Computed values

- ordered Hf0.75Ti0.25N [Pm-3m, cubic], (001) plane strained biaxially by +3%, remaining dimensions unchanged: DFT (r2SCAN) average nearest-neighbour interatomic distance 2.230 Å, minimum distance from Hf to its nearest neighbors 2.230 Å, distance from hafnium to the furthest atom in its first coordination sphere 2.297 Å
- CuInBr4 [P2/m, monoclinic]: PET-OMAD-S+D3(BJ) (machine-learned potential) average volume per atom 24 Å^3/atom
- BN [Fmm2, orthorhombic]: r2SCAN+rVV10 average volume per atom 9 Å^3/atom [lab value: BN (F-43m): volume = 5.91 Å³/atom (diffraction)]
- InGa2Al2N5 [Cm, monoclinic], +2.4% [001] uniaxial strain, lateral dimensions fixed: DFT (PBEsol) (remark: doubtful) reciprocal of the direction-averaged inverse hole effective mass 0.925 mₑ
- Pb2RuNbO6 [P4/mcc, tetragonal]: MACE-MPA-0 (machine-learned potential) highest Gamma-point phonon wavenumber of the calculated cell 697.4 cm^-1, E − E(I4/m ordering) 38.39 meV atom⁻¹
- Ge2SSe [Pmn21], at 4.5 GPa: optB88-vdW average volume per atom 21 Å^3/atom
- Pd3AlPb2I2 [Imm2]: optB88-vdW average volume per atom 28 Å^3/atom
- HfTaSi2 [R-3m, rhombohedral], +1% uniaxial deformation along [11-20]: DFT (PBEsol) calculated energy gap 0.0 eV
- ScAl3O6 [P-3m1, trigonal]: DFT-LDA electron band mass 1.87 mₑ
- Ba2Sb2O5 [P2_1/c, monoclinic], (001) biaxial strain, ε = +1%: CHGNet 0.3.0 (machine-learned potential) average volume per atom 20 Å^3/atom
- ZrOSe [I-4m2]: MACE-MPA-0 (machine-learned potential) average volume per atom 21 Å^3/atom
- B6P5As [Cm, monoclinic]: DFT-LDA calculated energy gap 1.1 eV